First-principles data

| compound | space group | case | method | remark | result | measured |
|---|---|---|---|---|---|---|
| ScTiCo2 | Fm-3m | - | DFT (PBEsol) | - | single-crystal elastic constant C12 99.26 GPa; single-crystal elastic constant C44 57.05 GPa; largest single-site spin moment (m_max) 0.628 Bohr magnetons; Poisson's ratio νH in the Hill approximation 0.313; longitudinal sound velocity vl (polycrystalline) 6.018 km s⁻¹; transverse sound velocity vt of the polycrystalline aggregate 3.137 km s⁻¹ | - |
| MgSc2Zn | P4mm | (110) surface, 11.1 Å film | r2SCAN meta-GGA | - | WF 3.36 eV | - |
| Ag2HgGeSe2Te2 | C2 | Cd atom occupying a Hg lattice site, 1 in 4 | evGW0@r²SCAN | - | calculated widest gap in the density of states around EF 0.269 eV; calculated energy separation between the highest filled and lowest empty states 0.269 eV | - |
| pyrite-type SiN2 | - | Se atom occupying a Si lattice site, 1 in 16 | HSE06 hybrid DFT | - | a-axis length 4.458 Å; mean dopant–neighbour distance over the 6 closest atoms 2.054 Å; relative variation of the volume per atom 2.565 % | - |
| VTaO4 | P21/c | (001) surface, 7.5 Å film | DFT (PBEsol) | - | WF 4.15 eV | - |
| Sc-Zr-Ru-Ag compound ScZrRuAg | P4mm | neutral Zr vacancy defect, 32-atom cell, from the pure elements | DFT (PBEsol) | - | ΔEf 2.06 eV | - |
| LiFePb2O6 (lithium iron lead oxide) | R3 | neutral Li on the Pb site (site 1 of 2), 40-atom cell | r²SCAN+rVV10 | doubtful: the cells may be in different spin or electronic states, so their differences needn't come from the stated change | density of states within about 0.4 eV of the Fermi energy 0.188 states/eV per atom; spin polarization near the Fermi level -65.07 %; net μ_spin per cell 7.422 Bohr magnetons; largest single-site spin moment (m_max) 1.793 Bohr magnetons | - |
| Be2ZnSe3 | Cc | (010) surface, 16.9 Å film | DFT-LDA | doubtful: it includes the strain energy of another functional's geometry | surface energy 0.74 J m⁻² | - |
| delafossite AgAlO2 | R-3m | Mo atom occupying an Al lattice site, 1 in 7 | HSE06 hybrid DFT | - | ΔE_sub 4.18 eV | - |
| stannite Cu2HgGeS4 | I-42m | - | r2SCAN meta-GGA | - | a-axis length 5.509 Å; lattice parameter c 10.49 Å; ρ 5.512 g/cm³; mean nearest-neighbour (NN) spacing 2.304 Å; mean interatomic distance between sulfur and its 4 nearest neighbouring atoms 2.356 Å | a = 5.49, c = 10.55 Å (stannite, 300 K), density 5.5339 g/cm³ (tetragonal, low-temperature modification, X-ray density) |
| Pd | R-3m | - | DFT (PBEsol) | - | cell volume per atom 14.6 Å^3/atom | Pd (Fm-3m): volume 14.71 Å³/atom (diffraction) |
| Ti-Ir-Au compound Ti4IrAu | P4/mmm | (101) face, 11.6 Å film | PET-MAD-S 1.6 (machine-learned potential) | - | surface energy 2.29 J m⁻² | - |
| wolframite-type MgMoO4 (001) | - | 4.9 Å film | r2SCAN meta-GGA | - | ionisation energy 8.05 eV | - |
| In5Ga2P5As2 | Cm | neutral As vacancy defect (next to 3 Ga and 1 In), 42-atom cell, from the pure elements | DFT-LDA | doubtful: it includes the strain energy of another functional's geometry | ΔEf 3.22 eV | - |
| CdSnAsSb | Cc | Ag substituting for Cd, 1 in 8 | r²SCAN+D3(BJ)-ATM | - | ΔE_sub 1.00 eV | - |
| Pt-In-Ga compound Pt10In5Ga | P2/m | - | r2SCAN meta-GGA | - | cell volume per atom 16.6 Å^3/atom | - |